Calculations on barium lead hafnium oxide (BaPbHf2O6) in P4/mmm with GGA-PBEsol yield a cell length a of 4.132 Å, a c-axis lattice parameter of 8.259 Å, a ρ of 9.392 g/cm^3, a mean NN distance of 2.231 Å, a smallest first-neighbour distance of lead of 2.911 Å and a longest Pb bond length in the first coordination shell of 2.922 Å.
With GGA-PBE, we obtain for rock-salt yttrium monoselenide in Fm-3m a cell length a of 5.771 Å, a ρ of 5.802 g/cm^3 and a mean NN distance of 2.885 Å. In experiments on it, a = 5.711 Å (NaCl type, 298 K).
With GGA-PBE, we obtain for Ba3BAsO3 in P63/mmc a cell length a of 5.564 Å, a c-axis lattice parameter of 13.97 Å, a ρ of 4.840 g/cm^3 and a mean NN distance of 2.172 Å. In the lab, it shows a = 5.528, c = 13.606 Å (diffraction).
With GGA-PBEsol, we obtain for ordered Hg0.5Cd0.5S0.5Te0.5 in R3m (at 0.5 GPa) a cell length a of 4.344 Å, a c-axis lattice parameter of 21.39 Å, a ρ of 6.736 g/cm^3, a mean NN distance of 2.605 Å, a smallest first-neighbour distance of sulfur of 2.536 Å and a longest S bond length in the first coordination shell of 2.591 Å.
Calculations on HfNi2Si2 in I4/mmm (+2% uniaxial strain along [001]) with GGA-PBEsol yield a cell length a of 3.683 Å, a c-axis lattice parameter of 9.796 Å, a ρ of 8.800 g/cm^3, a mean NN distance of 2.371 Å, a smallest first-neighbour distance of nickel of 2.251 Å and a longest Ni bond length in the first coordination shell of 2.251 Å.
With GGA-PBEsol, we obtain for ordered LiCl0.75Br0.25 in C2/m (+1.5% biaxial strain in the (001) plane) a cell length a of 12.25 Å, a cell length b of 3.699 Å, a c-axis lattice parameter of 6.270 Å, a ρ of 2.544 g/cm^3, a mean NN distance of 2.524 Å and a smallest first-neighbour distance of bromine of 2.624 Å.
With GGA-PBE, we obtain for rock-salt GeSe in Fm-3m a cell length a of 5.660 Å, a ρ of 5.554 g/cm^3 and a mean NN distance of 2.830 Å. When it is measured, a = 5.73 Å (high-temperature cubic B1). When GeSe (orthorhombic, Pnma) is measured, the density is 5.52 g/cm³.
Calculations on ScMnNi2P2 in Pmn21 (+2% biaxial strain in the (001) plane) with GGA-PBEsol yield a cell length a of 3.685 Å, a cell length b of 6.116 Å, a c-axis lattice parameter of 6.790 Å, a ρ of 6.061 g/cm^3, a mean NN distance of 2.346 Å and a smallest first-neighbour distance of scandium of 2.545 Å.